MS2 predicts that Rb2CsScF6 [I4/m] has a calculated minimum direct band gap of 6.821 eV.
PET-OMAD-S (machine-learned potential) predicts that orthorhombic Sn₃Ge₃Si₂ [Pmm2, no. 25] has a lowest zone-center optical phonon frequency (negative if imaginary) of 39.39 cm⁻¹.
WC gives Mn3AuZn2 [Cmmm] (+0.8% uniaxial strain along [001]) a calculated E_gap of 0.00 eV.
MACE-MPA-0+D3(BJ) (machine-learned potential) gives GeCSi2O8 [P3] an E_form of -2.14 eV per atom.
r2SCAN+D3(BJ) predicts that purple plague (AuAl2) [Fm-3m] (+1.6% uniaxial strain along [001], other dimensions held) has an electronic DOS in a window of about ±0.2 eV centered on the Fermi energy of 0.297 states/eV per atom and an average v_F of 11.21 10⁵ m/s.
LDA predicts that orthorhombic AlInN₂ [Pna2₁, no. 33] (-1% uniaxial strain along [010]) has a harmonic average of the effective mass of holes over crystal directions of 0.664 m₀.
PBE gives IrCo3GeSi3 [R3] (at 5 GPa) a volumetric change of -2.215 %.
HSE06@PBE gives a sheet of WSeTe (+1.2% biaxial strain in its plane) (remark: doubtful) an ionisation energy of 5.44 eV.
LDA gives TaWMo2S8 [P3m1] (on the lattice of TaWMo2Se8) (remark: doubtful) an electronic DOS in a window of about ±0.4 eV centered on the Fermi energy of 0.190 states/eV per atom.
PBEsol predicts that monoclinic NiCo₅ [P2/m, no. 10] (-0.75% biaxial strain in the (001) plane) has a calculated E_gap of 0.00 eV.
PET-MAD-S 1.6 (machine-learned potential) gives monoclinic GeSi₉C₄ [Cm, no. 8] (remark: without LO-TO splitting) a highest optical phonon frequency at Γ of 794 cm⁻¹.
LDA gives MgO [Fm-3m] a calculated minimum direct band gap of 5.027 eV. Measurements on it find a band gap of 7.8 eV (magnesia).
rSCAN gives a sheet of W2SSe3 (remark: doubtful) a CBM depth below vacuum of 3.81 eV.
PBE+U predicts that NaMnVO4 [Pnma] has a V/N of 13.0 Å³/atom. In experiments on it, the volume is 12.49 Å³/atom (293 K, diffraction).
GFN1-xTB (tight binding) predicts that monoclinic In₄P₃As [Cm, no. 8] (+1.5% biaxial strain in the (001) plane) has a strain energy of 3.209 meV per atom and a direction-averaged in-plane stress σ_ip (positive for tension) of 1.268 GPa.
PBEsol gives YSc4N5 [R-3m] (-3% biaxial strain in the (0001) plane) an out-of-plane strain normal to (0001) of 1.437 %.